Within DFT-PBEsol, monoclinic Cu6 In1 Ti1 (space group P21/m, #11) (2/2 superlattice) is found to have a ΔEf of -0.05 eV/atom.
Within vdW-DF3-opt2, orthorhombic Pd1 S1 Te1 (space group P212121, #19) (remark: doubtful: it includes the strain energy of another functional's geometry) is found to have a ΔEf of -0.28 eV/atom.
Within MACE-MPA-0 (machine-learned potential), orthorhombic Co1 Ni1 Pt2 Ru2 V2 (space group Pmmm, #47) (1/1 superlattice) is found to have a ΔEf of -0.31 eV/atom.
tetragonal Rh4 Y3 Zr1 (space group P4/mmm, #123) was studied in MS2 (remark: doubtful: it includes the strain energy of another functional's geometry), where its ΔEf equals -0.80 eV/atom.
Within DFT-r2SCAN, AlB2-type tantalum diboride (space group P6/mmm, #191) is found to have a ΔEf of -0.68 eV/atom. In the lab, it shows a formation enthalpy of -209.3 kJ/mol (298 K).
hexagonal In1 Pd1 Pt1 Y1 (space group P63mc, #186) was studied in DFT (LDA) (remark: doubtful: it includes the strain energy of another functional's geometry), where its ΔEf equals -0.92 eV/atom.
Within DFT-r2SCAN, tetragonal As1 Dy2 O8 V1 (space group I-4m2, #119) (1/1 superlattice) is found to have a ΔEf of -2.89 eV/atom.
CsAuHgTe2 (space group Cmme) was studied in vdW-DF3-opt2 (remark: doubtful: it includes the strain energy of another functional's geometry), where its ΔEf equals -0.41 eV/atom.
Within DFT-PBEsol, monoclinic C1 Cl1 La1 N2 (space group P21/m, #11) is found to have a ΔEf of -1.34 eV/atom.
hexagonal Eu1 Si1 Zn1 (space group P63/mmc, #194) was studied in MACE-MPA-0 (machine-learned potential), where its ΔEf equals -0.50 eV/atom.
Within DFT-r2SCAN, orthorhombic Ni1 Ta1 (space group Pmma, #51) is found to have a ΔEf of -0.13 eV/atom.
tetragonal ordered MnAl0.5Ga0.5 (space group P4/mmm, #123) was studied in rVV10, where its ΔEf equals -0.17 eV/atom.
Within DFT-PBEsol, orthorhombic Nb1 W3 (space group Immm, #71) is found to have a ΔEf of -0.06 eV/atom.
cubic Ni1 Sc1 (space group Pm-3m, #221) was studied in OFR2 (remark: doubtful: it includes the strain energy of another functional's geometry), where its ΔEf equals -0.49 eV/atom. Experimentally, it has a formation enthalpy of -89.3 kJ/mol (give or take 0.024, by direct synthesis calorimetry).
Within RPA@r²SCAN, delafossite cuprous aluminate (space group R-3m, #166) is found to have a ΔEf of -2.37 eV/atom.
Within DFT-r2SCAN, C15 NbCo2 (space group Fd-3m) is found to have a ΔEf of 0.00 eV/atom. Experimentally, it has a formation enthalpy of -13.7 kcal/mol, or -0.198 eV/atom (298 K).
rhombohedral Rb1 S2 Sc1 (space group R3m, #160) was studied in RPA@r²SCAN, where its ΔEf equals -2.06 eV/atom.
orthorhombic Be1 Cd1 Mg1 S1 Se2 (space group Pmn21, #31) (2/2 superlattice) was studied in DFT-r2SCAN, where its ΔEf equals -1.03 eV/atom.
Within DFT-r2SCAN, monoclinic Br2 Cs1 F4 Hf1 Rb1 (space group P2/m, #10) (2/2 superlattice) is found to have a ΔEf of -3.16 eV/atom.
Within LAK, monoclinic K1 O3 Ti1 (space group C2/m, #12) (remark: doubtful: it includes the strain energy of another functional's geometry) is found to have a ΔEf of -2.58 eV/atom.
YSc2Pd3 (space group P4/mmm) was studied in DFT-r2SCAN, where its ΔEf equals -0.92 eV/atom.
monoclinic Ba2 Mg1 S2 Se2 Sr1 (space group Pm, #6) (3/3 superlattice) was studied in MACE-MPA-0 (machine-learned potential), where its ΔEf equals -1.79 eV/atom.
Within DFT-HSE06, GeAs (space group I4mm) (remark: doubtful: it includes the strain energy of another functional's geometry) is found to have a ΔEf of 0.08 eV/atom.
rhombohedral Ir3 Ru3 V2 (space group R-3m, #166) (1/1 superlattice) was studied in DFT-HSE06, where its ΔEf equals -0.37 eV/atom.